Computed values

Compound	Symmetry	System	Theory	Remark	Result	expt.
cubic Ni2VSb	Fm-3m	-	AM05	-	theoretical Eg 0.00 eV	-
Ta2NbWO8	Imm2	-	PET-MAD-S 1.6 (machine-learned potential)	-	lowest optical-branch frequency at the BZ center (negative for an imaginary mode) 112.0 1/cm	-
orthorhombic CoAgGa2	Amm2	-	DFT (PBE)	-	electronic density of states near the Fermi level (within about 0.2 eV) 0.485 states/eV per atom; Fermi velocity averaged over the Fermi surface 5.439 10⁵ m/s	-
orthorhombic YBa2Cu3O7	-	+2% uniaxial deformation along [100]	MACE-MPA-0 (machine-learned potential)	-	volume 13.8 Å3/atom	unstrained YBa2Cu3O7 (Pmmm): volume 13.30 Å³/atom (diffraction)
orthorhombic NbWMo2S8	Pmm2	+2.4% uniaxial deformation along [100]	GFN1-xTB (tight binding)	-	volume 17.4 Å3/atom	-
orthorhombic GeSiCSn	Pmn21	+1.5% uniaxial deformation along [100]	DFT (PBEsol)	-	theoretical Eg 0.00 eV	-
tetragonal InBPAs	P-4m2	-	DFT (PBE)	without LO-TO splitting	highest optical phonon frequency at Γ 593 1/cm	-
orthorhombic SnHfSi2Se8	Pmmm	-	SevenNet-0 (machine-learned potential)	doubtful: it relaxed to a cell whose proportions differ from the given one's by over 8%; without LO-TO splitting	highest optical phonon frequency at Γ 425 1/cm	-
CsPbBrCl2 perovskite	P4/mmm	biaxially strained by -3% in the (100) plane, cell otherwise fixed	GLLB-SC	-	reciprocal of the direction-averaged inverse hole effective mass 0.182 m_0	-
tetragonal ZnSnO2	P4mm	-	PBE+D3(BJ)	-	crystallographic density Dx 5.349 g/cm^3; mean NN distance 2.075 Å; lattice parameter a 3.888 Å; cell length c 4.438 Å; average distance from the Zn site to its 4 nearest neighbors 2.021 Å	-
hexagonal GeMnFe3O7	P63	-	r2SCAN meta-GGA	-	net spin moment 0.00 Bohr magnetons per atom	-
tetragonal W3MoO12	P4/mmm	under biaxial strain of -2% in the (110) plane	PET-OMat-S (machine-learned potential)	-	energy relative to the unstrained structure 15.43 meV atom⁻¹; mean in-plane normal stress in the tension-positive convention -8.756 GPa	-
orthorhombic HfZr3O8	Amm2	under biaxial strain of -3% in the (001) plane	DFT (PBEsol)	-	theoretical smallest direct gap 4.328 eV	-
Mn2STe	Cm	-	r2SCAN+rVV10	doubtful: it includes the strain energy of another functional's geometry	formation energy -0.75 eV atom⁻¹	-
hexagonal TaNb3N4	P-6m2	+0.75% uniaxial deformation along [0001]	DFT (PBEsol)	-	electronic density of states near the Fermi level (within about 0.2 eV) 0.086 states/eV per atom; energy relative to the unstrained structure 1.343 meV atom⁻¹; stress along the uniaxial loading direction (positive for tension) 5.641 GPa	-
D022 VAl3	I4/mmm	-	DFT-LDA	-	Fermi velocity averaged over the Fermi surface 2.215 10⁵ m/s	-